{"compound": "C14H14CdO8", "space_group": "P-1", "method": "r²SCAN+rVV10 shifted to the HSE06 gap", "direct absorption onset at α = 1 μm⁻¹ [eV]": 3.92, "calculated onset energy in excess of the band gap E_g [eV]": 0.03, "direct absorption onset at α = 10 μm⁻¹ [eV]": 4.05, "α_dir(589 nm) [per μm]": 0.00, "limiting efficiency of a 0.5-micrometre-thick solar cell based on the direct absorption spectrum [%]": 0.1}
{"compound": "HfNbMo4", "space_group": "Cmmm", "method": "r2SCAN", "DOS at E_F with SOC [per eV per atom]": 0.48}
{"compound": "BaLaTi2O6", "space_group": "#123", "method": "r²SCAN+U", "calculated full band gap of the gapped spin channel [eV]": 3.56}
{"compound": "PdTeSe3", "space_group": "#2", "method": "r²SCAN+rVV10", "compression modulus [GPa]": 25}
{"compound": "La2YbPdPt2Sn3", "space_group": "#38", "method": "r2SCAN", "average QTAIM atomic volume of La [Å3]": 21.2, "average QTAIM atomic volume of Yb [Å3]": 16.4, "average QTAIM atomic volume of Pd [Å3]": 21.5, "average QTAIM atomic volume of Pt [Å3]": 27.7, "average QTAIM atomic volume of Sn [Å3]": 24.3}
{"compound": "HfPd6Ag", "space_group": "#123", "method": "r2SCAN", "compression modulus [GPa]": 170}
{"compound": "tetragonal LaC2", "space_group": "I4/mmm", "method": "r2SCAN", "volume per atom [Å³ per atom]": 17.1, "expt.": "volume 16.95 Å³/atom (diffraction)"}
{"compound": "BaPt2ZnAl", "space_group": "#119", "method": "r2SCAN", "zz component of the Ba electric-field-gradient tensor in its principal axis system [×10²¹ V/m²]": 3.91, "asymmetry parameter of the electric field gradient at Ba": 0.00, "size of the Ba NMR quadrupolar coupling C_Q [MHz]": 22.3, "max. NQR freq. (Ba) [MHz]": 11.2, "zz component of the Zn electric-field-gradient tensor in its principal axis system [×10²¹ V/m²]": 2.12, "asymmetry parameter of the electric field gradient at Zn": 0.00}